First-principles data

Compound  Space group  Case  Functional  Computed band gap [eV]  lab value
WSSe  R3m  ultrathin sheet, 2 layers  r²SCAN  1.2  WSSe (R3m): optical gap 1.84 eV (film, 1 layer, photoluminescence band centre)
antimony tribromide (SbBr$_3$)  C2/m  ultrathin sheet, 1 layer  HSE  3.2  -
PtPd$_2$Ni$_3$Si$_3$  Amm2  -  r²SCAN  0.0  -
(110)-oriented B2 MnRh surface  -  4.2 Å film  LDA  0.0  -